First-principles data

With DFT (PBEsol), we obtain for Al<sub>6</sub>Zn<sub>12</sub>Ag<sub>17</sub>Cu (Pm, No. 6) a calculated band gap of 0.00 eV.
With r²SCAN+rVV10, we obtain for the CdYAsSe(11-1) surface (C2/m, No. 12) a surface energy of 0.71 J/m².
Calculations on ZnGd<sub>3</sub>O (Pm-3m, No. 221) with r²SCAN+rVV10 yield a net magnetic moment of 0.00 μB per atom.
Calculations on MgBi<sub>4</sub>O<sub>8</sub> (P-1, No. 2) with hybrid DFT (HSE06) yield a calculated least direct gap of 1.86 eV.
Calculations on Mg15AlSi15BAs24P8 (P1) with r²SCANh yield a density of 3.34 g/cm³ and an energy above competing phases of 46 meV/atom.
With DFT (r2SCAN), we obtain for RuLa<sub>15</sub>O<sub>16</sub>Se<sub>4</sub>S<sub>8</sub> (Pmm2, No. 25) a formation energy of -2.95 eV per atom.
With DFT (r2SCAN), we obtain for BaIn2O4 (Pnma) a volume of 14.2 Å³ per atom. When BaIn2O4 (P21/c) is measured, the volume is 14.68 Å³/atom (diffraction).
Calculations on Zn<sub>3</sub>Ni<sub>4</sub>Si<sub>2</sub> (P4/mmm, No. 123) with DFT (r2SCAN) yield a volume of 12.0 Å³ per atom.
Calculations on AgNaF<sub>4</sub> (Cmc2<sub>1</sub>, No. 36) with HSE06+D3 yield a volume of 13.9 Å³ per atom. Experimentally, AgNaF4 (I4/mcm) has a volume of 13.50 Å³/atom (diffraction).
With r²SCAN+rVV10, we obtain for BiTi<sub>2</sub> (I4/mmm, No. 139) a bulk modulus of 80 GPa.
With r²SCAN+U, we obtain for Mg24Zn4V3MoO32 (P4/mmm) (remark: the magnetic order is undecided) a largest atomic moment of 2.21 μB, a magnetisation of 0.02 T and a lead of parallel spins over the best other order of -62 meV per magnetic atom.
Calculations on WTi<sub>3</sub>SiB<sub>7</sub> (Cmcm, No. 63) with DFT (PBEsol) yield a density of 6.64 g/cm³, an energy above competing phases of 41 meV/atom and a states at Fermi level of 0.17 per eV per atom.
Calculations on In4Si3P3N13 (P-43n) with hybrid DFT (HSE06) yield a calculated least direct gap of 3.22 eV and a calculated band gap with spin-orbit coupling of 3.15 eV.
With DFT (r2SCAN), we obtain for the CoMo<sub>3</sub>Ti<sub>4</sub>(10-17) surface (R-3m, No. 166) a surface energy of 2.34 J/m².
With r²SCANh, we obtain for Si15BC16 (Cm) a calculated band gap of 3.05 eV.
Calculations on Zr<sub>3</sub>GaN<sub>3</sub> (Pbcm, No. 57) with DFT (r2SCAN) yield a density of 6.56 g/cm³, a cohesive energy of 6.45 eV/atom and a states at Fermi level of 0.316 per eV per atom.
With hybrid DFT (HSE06), we obtain for Zn<sub>5</sub>Cs<sub>2</sub>Te<sub>6</sub> (P-4m2, No. 115) a calculated least direct gap of 1.72 eV.
With DFT (r2SCAN), we obtain for Sc<sub>2</sub>La<sub>2</sub>O (P4/mmm, No. 123) a volume of 24.2 Å³ per atom.
With DFT (r2SCAN), we obtain for Ir<sub>2</sub>MnW (Pmma, No. 51) a density of 18.03 g/cm³, an energy above competing phases of 50 meV/atom, a cohesive energy of 6.70 eV/atom and a states at Fermi level of 0.70 per eV per atom.
Calculations on Li2TeO4 (C2/c) with r²SCAN+rVV10 yield a bulk modulus of 78 GPa.
Calculations on Re<sub>2</sub>TlO<sub>8</sub> (P-1, No. 2) with hybrid DFT (HSE06) yield a calculated band gap of 3.24 eV.
Calculations on LiTlBaMgMoO<sub>12</sub>P<sub>2</sub> (P-3, No. 147) with r²SCAN+rVV10 yield a net magnetic moment of 0.00 μB per atom.
Calculations on AlZn<sub>6</sub>Mg<sub>8</sub>CuTe<sub>16</sub> (I-42m, No. 121) with hybrid DFT (HSE06) yield a calculated band gap of 2.17 eV.
With DFT (r2SCAN), we obtain for Ti7WCu8P12 (Pm) a density of 5.65 g/cm³, an energy above competing phases of 54 meV/atom, a cohesive energy of 4.71 eV/atom and a states at Fermi level of 0.37 per eV per atom.
With DFT (r2SCAN), we obtain for the Ir<sub>2</sub>MgSc(110) surface (Fm-3m, No. 225) a work function of 4.33 eV.
Calculations on TcIn<sub>22</sub>Sc<sub>8</sub>CaS<sub>48</sub> (R3, No. 146) with DFT (r2SCAN) yield a shear modulus of 30 GPa and a Young's modulus of 81 GPa.
With DFT (r2SCAN), we obtain for the HfLi<sub>8</sub>O<sub>6</sub>(0001) surface (R-3, No. 148) a surface energy of 0.61 J/m².
Calculations on Ga<sub>2</sub>NiCoGe (P3m1, No. 156) with DFT (PBEsol) yield a bulk modulus of 142 GPa.
Calculations on AlKTe<sub>2</sub> (I-42d, No. 122) with r²SCAN+rVV10 yield a formation energy of -0.91 eV per atom.
With r²SCAN+rVV10, we obtain for AlLiCs<sub>2</sub>As<sub>2</sub> (Cmce, No. 64) a formation energy of -0.79 eV per atom.
With DFT (PBEsol), we obtain for CsCa3O (P4mm) a net magnetic moment of 0.00 μB per atom.
With DFT (r2SCAN), we obtain for AgLu<sub>7</sub>Ge<sub>4</sub>O<sub>20</sub> (P1, No. 1) a formation energy of -2.80 eV per atom.